DFT results

Formula	Functional	V/N [Å3/atom]	experiment
nevskite (BiSe)	vdW-DF3-opt2	29.7	BiSe (Fm-3m): volume 26.87 Å³/atom (diffraction)